DD-r²SCANH gives BaTl₂Se₂O₈ [R3̄m, No. 166] (+5.4% shear strain between [0001] and [11-20]) a calculated minimum direct band gap of 6.949 eV.
r²SCAN gives Ga₆AlInAs₇Sb [Cm, No. 8] (-1.5% uniaxial strain along [001]) a calculated minimum direct band gap of 0.734 eV.
HSE06 predicts that Ca₂Pb [Pnma, No. 62] has a calculated minimum direct band gap of 0.367 eV. When it is measured, the band gap is 0.46 eV (temperature dependence of resistivity).
HSE06+D3 gives ZnGeO₃ [P2₁/m, No. 11] a calculated minimum direct band gap of 3.646 eV.
HSE06 gives CaSr4O5 [C2/m] a calculated minimum direct band gap of 4.992 eV.
PBEsol predicts that LaPb2TaO6 [I4/m] (at 6 GPa) has a calculated minimum direct band gap of 1.769 eV.
B3PW91 gives A-type Y₂O₃ (-2% uniaxial strain along [11-20]) a calculated minimum direct band gap of 6.390 eV. As measured, unstrained Y2O3 (Ia-3) has an optical gap of 5.61 eV (polycrystal, Tauc analysis of the UV absorption edge).
TPSSh gives InSH [Pm, No. 6] (-1% uniaxial strain along [001]) a calculated minimum direct band gap of 2.562 eV.
SCAN predicts that Al₂Ga₂S₅Se [C2, No. 5] (+1.5% biaxial strain in the (001) plane) has a calculated minimum direct band gap of 1.688 eV.
TASK gives 3R-Lu₂CCl₂ (at 2 GPa) a calculated minimum direct band gap of 1.836 eV.
DD-RSH-CAM predicts that Co2BiAsS2 [P21] (on the lattice of Ir2BiAsS2) has a calculated minimum direct band gap of 1.590 eV.
HSE06 predicts that CsHTe [P2₁/m, No. 11] (at 0.5 GPa) has a calculated minimum direct band gap of 2.816 eV.
HSE06 predicts that RbTiPO₅ [Pna2₁, No. 33] (at 10 GPa) has a calculated minimum direct band gap of 5.022 eV. Experimentally, RbTiPO5 (Pna21) at ambient pressure has an optical gap of 3.44 eV (along a, polarized transmission).
HSE06 predicts that InGeP [P3m1, No. 156] (+0.75% biaxial strain in the (0001) plane) has a calculated minimum direct band gap of 0.654 eV, a strain-induced change in total energy of 1.733 meV per atom and an average in-plane stress (tensile positive) of 1.069 GPa.
B1WC gives Ag₂S [Cmcm, No. 63] a calculated minimum direct band gap of 2.101 eV. Experimentally, Ag2S (P21/c) has a band gap of 1.1 eV (approximate value).
HSE06 predicts that CsRbPdGe₂ [P6̄m2, No. 187] has a calculated minimum direct band gap of 0.854 eV and a hole conductivity effective mass (directional harmonic mean) of 0.604 mₑ.
HSE06+D3(BJ) gives C14H9I [Pnma] a calculated minimum direct band gap of 3.419 eV and a hole conductivity effective mass (directional harmonic mean) of 3.402 mₑ.
mBEEF gives C₁₃H₆Cl₂N₃O₂ [P2₁/c, No. 14] a calculated minimum direct band gap of 0.830 eV.
HSE12s predicts that InAl₃AsSb₃ [P3m1, No. 156] (on the lattice of GaAl3AsSb3) has a calculated minimum direct band gap of 1.119 eV.
HSE06 predicts that Rb₂SrCdAs₂ [P4̄m2, No. 115] has a calculated minimum direct band gap of 1.141 eV.
WC gives Na2H4ScO4Cl [P4/nmm] (on the lattice of Na2H4AlO4Cl) a calculated minimum direct band gap of 4.709 eV.
HSE06 gives Cs₂Ag₂HfS₄ [C222, No. 21] a calculated minimum direct band gap of 3.640 eV and a hole conductivity effective mass (directional harmonic mean) of 0.860 mₑ.
B3LYP gives CSe2 [Pnma] a calculated minimum direct band gap of 3.747 eV.
r²SCAN gives ordered Cd₀.₅Zn₀.₅S [P4̄m2, No. 115] (-1.6% biaxial strain in the (110) plane) a calculated minimum direct band gap of 1.981 eV.